Simulation summary

[PBEsol] tetragonal GaAl₂P₂As in I-4m2: bulk modulus B = 81 GPa
[HSE06@PBE] Ba2NH in R-3m, -0.5% biaxial strain in the (0001) plane: calculated minimum direct band gap = 2.326 eV
[PBE] diamond-cubic germanium, 4.5 GPa: mean atomic volume = 22.5 Å^3/atom; vs experiment: Ge (Fd-3m) at ambient pressure: volume = 22.64 Å³/atom (298 K, diffraction)
[PET-OMAD-S (machine-learned potential)] tetragonal Zn₂SeTe in P-4m2: bulk modulus B = 55 GPa
[PBEsol] L12 PdCu3 in Pm-3m, -0.8% biaxial strain in the (001) plane: minimum optical phonon frequency ω_min at the Γ point (imaginary modes negative) = 151.1 cm^-1, phonon-limited in-plane resistivity ρ_ab at 300 K = 2.612 μΩ·cm, c-axis electron-phonon resistivity at 300 K = 2.683 μΩ·cm, electron-phonon coupling strength λ = 0.113, average distance an electron travels between collisions at 300 K = 33.69 nm
[PET-OMAD-S (machine-learned potential)] hcp rhenium, 6 GPa: minimum optical phonon frequency ω_min at the Γ point (imaginary modes negative) = 118.2 cm^-1
[PBE] stishovite (SiO2) in P42/mnm, at 5 GPa: calculated minimum direct band gap = 5.412 eV; vs experiment: SiO2 (P42/mnm) at ambient pressure: optical gap = 8.75 eV (single crystal, 290 K, optical absorption threshold)
[PBEsol] Mg3Sb2 in P-3m1: minimum optical phonon frequency ω_min at the Γ point (imaginary modes negative) = 75.15 cm^-1, lattice thermal conductivity (κ_xx + κ_yy + κ_zz)/3 at 300 K = 1.655 W/(m·K), in-plane (⊥ c) lattice thermal conductivity at 300 K = 1.648 W/(m·K), phonon thermal conductivity along the c-axis at 300 K = 1.671 W/(m·K), κ_l,avg (300 K, no isotope scattering) = 1.663 W/(m·K); vs experiment: thermal conductivity = 1.4 W/(m K) (300 K, lattice part, undoped p-type, approximate), thermal conductivity = 1.55 W/(m K) (single crystal, in the basal plane, steady state below 300 K), thermal conductivity = 1.4 W/(m K) (300 K, lattice part, p-type, approximate)
[r2SCAN] trigonal TiWC (titanium tungsten carbide) in P3m1: Debye temperature (elastic) = 502.5 K
[PBEsol] trigonal YAlN₂ (yttrium aluminum nitride) in P3m1: calculated bandgap = 1.77 eV
[LDA] rhombohedral HfSiC₂ in R3m, -0.5% (0001) biaxial strain: calculated bandgap = 1.13 eV
[PBE+D3(BJ)] cubic beryllia in Fm-3m: mean atomic volume = 5.9 Å^3/atom; vs experiment: BeO (P63mc): volume = 6.90 Å³/atom (diffraction)
[r2SCAN] SrCu2Ge2 in I4/mmm: mean atomic volume = 18.4 Å^3/atom
[PBE] tetragonal intermetallic Ti₂RuMo in P4/mmm: density of states within about 0.2 eV of the Fermi energy = 0.830 states/eV per atom, avg. Fermi velocity v_F = 4.674 10⁵ m/s
[PET-OMAD-S (machine-learned potential)] tetragonal SnGe₄Pb in I-4m2: bulk modulus B = 49 GPa
[PBEsol] C15 Ni₂Y: Drude plasma energy ħω_p averaged over directions = 2.846 eV, ρ_0λ averaged over transport directions = 24.44 10⁻¹⁶ Ω m²
[MEAM (force field)] ω-titanium, 6 GPa: minimum optical phonon frequency ω_min at the Γ point (imaginary modes negative) = 65.38 cm^-1
[r2SCAN] fcc aluminum, +1.6% (111) biaxial strain: phonon-limited in-plane resistivity ρ_ab at 300 K = 2.215 μΩ·cm, c-axis electron-phonon resistivity at 300 K = 2.365 μΩ·cm, electron-phonon coupling strength λ = 0.396, average distance an electron travels between collisions at 300 K = 25.47 nm; vs experiment: unstrained Al (Fm-3m): resistivity = 2.65 μΩ cm (293 K), electron–phonon coupling constant = 0.38 (by McMillan's formula); unstrained Al (fcc, Fm-3m): resistivity = 2.82 μΩ cm (293 K)
[HSE03] antiperovskite Ca₃NBi, with the lattice vectors of Ca₃NSb: calculated bandgap = 0.81 eV
[bond-order (force field)] ZnCdTe2 in P-4m2: excess enthalpy over a mechanical mixture of F-43m CdTe and F-43m ZnTe = 5.563 meV atom⁻¹
[LDA] Au2CuAl in I-4m2: formation energy = -0.30 eV per atom
[PET-OMAD-S (machine-learned potential)] Ru2MoNi in P-6m2: bulk modulus B = 274 GPa
[PBEsol] tetragonal InGaN₂ (indium gallium nitride) in P-4m2, -2.4% strain applied along the [001] axis: calculated bandgap = 0.35 eV; vs experiment: In0.5Ga0.5N (alloy, wurtzite, P63mc): band gap = 1.75 eV (film, 295 K, optical absorption)
[mBJ] rutile SnO2 in P42/mnm: effective mass of electrons = 0.29 m_0; vs experiment: electron mass = 0.3 m_e (density-of-states)